r2SCAN+rVV10, averaged at 300 K predicts that Sr2PbO4 (Pbam) has a mean hole mass of 3.39 mₑ.
r2SCAN+rVV10 gives the (111) surface of LaGaSn (Cmcm) (remark: perhaps lowered by a distortion) a surface energy of 0.59 J/m².
RPBE predicts that the (0001) facet of Nb4NiS8 (P6_3/mmc, #194) (slab: large) has an adsorption energy of OH by RPBE of 0.106 eV.
r2SCAN+rVV10 predicts that the (0001) facet of LuNaO2 (R-3m, #166) has a surface energy of 1.15 J/m².
EOM-CCSD gives ordered Sr0.5Ca0.5O (P4/mmm, #123) a mean energy of the F centre's absorption band by EOM-CCSD of 4.11 eV, a photon energy of the lowest part of the F centre's band by EOM-CCSD of 3.74 eV and a splitting of the F centre's band by EOM-CCSD of 1.09 eV.
r2SCAN+rVV10 gives AlBS4Zn (I-4, #82) a bulk modulus of 70 GPa.
a Pourbaix diagram (r2SCAN, with tabulated energies of ions and oxides) predicts that brookite TiO2 (Pbca) (pH: 0) has a driving force to decompose in water at pH 0 and 1.23 V of 0.05 eV per atom, a share of its atoms other than O and H that dissolve or leave as gas at pH 0 and 1.23 V of 100 % and a volume of the solids with oxygen that it turns into at pH 0 and 1.23 V, over its own of 0.0.
r2SCAN, against HSE06's band edges predicts that the point defect Mg_{i} in BaO3Zn2 (Immm, #71) has a defect's donor level, below the conduction-band bottom of 0.39 eV and a defect's deepest level, from the nearer band edge of 0.39 eV.
DFT-r2SCAN predicts that Fe3Ni12V (P4/mmm, #123) has a volume of 10.9 Å³ per atom.
DFT-HSE06 predicts that MgSb2O4 (P42/mbc) has a computed least direct gap of 3.41 eV and a computed band gap with spin-orbit coupling of 3.39 eV.
DFT-HSE06 gives tetragonal sodium aluminium hydride a formation energy of -0.17 eV per atom. When it is measured, the formation enthalpy is -27 kcal/mol (298 K, crystalline).
r2SCAN+rVV10 gives the point defect Ga_{i} in ordered CdTe0.5Se0.5 (P-4m2, #115) a binding energy of one added Ga atom of -1.91 eV, a volume that one added Ga atom takes up of 23.7 Å³ and a change of the cell's net moment with one Ga atom added of 0.00 μB.
DFT-r2SCAN gives the (10-10) facet of InN2Ti3 (P6_3/mmc, #194) a work function of 3.56 eV.
Pollmann-Büttner model on r2SCAN, with the ions' screening predicts that monazite-type neodymium(III) arsenate has a binding energy of the direct exciton with the ions' screening of 0.1381 eV and a radius of the direct exciton with the ions' screening of 5.4 Å.
DFT-r2SCAN predicts that Ba3MoN3 (R-3, #148) has a density of 5.67 g/cm³, an energy above competing phases of 59 meV/atom, a cohesive energy of 4.60 eV/atom and a states at Fermi level of 0.44 per eV per atom.
r2SCAN+rVV10 gives F6ScTl (R-3, #148) a shear modulus of 20 GPa and a Young's modulus of 48 GPa.
RPBE gives Ni3RhSi4 (P2_1/m, #11) (remark: on (012)) a double layer's capacitance in RPBE of 15.6 μF/cm² and a potential of zero charge in RPBE of -0.12 V.
derived from HSE06, and from the study of doping limits (r2SCAN, against HSE06's band edges) gives Dy3NSe3 (Pnma, #62) a span between the two doping limits of 2.03 eV.
r2SCAN+U with independent particles and HSE06's gap, where absorption reaches 1 per μm gives ordered inverse spinel manganese orthotitanate (gap: HSE06, wavelength: 589, thickness: 500) (remark: by direct transitions alone, 0.29 eV above the indirect gap) a photon energy at which absorption reaches 1 per μm of 3.06 eV.
DFT-r2SCAN predicts that PrNi2Ge2 (I4/mmm) (remark: 4f moments left out) has a magnetic moment of 0.00 μB per atom.
DFT-r2SCAN predicts that the (100) facet of N5NaTa3 (Cmcm, #63) has a surface energy of 1.20 J/m².
DFT-r2SCAN gives the (101) surface of Mg4Zn11BeS16 (I-42m) a surface energy of 0.58 J/m².
DFT-HSE06 predicts that Ag2GeMgS4 (I-4, #82) has a computed least direct gap of 2.43 eV and a computed band gap with spin-orbit coupling of 2.42 eV.
r2SCAN+rVV10 gives Bi4GeTe7 (P-3m1) a shear modulus of 21 GPa and a Young's modulus of 51 GPa.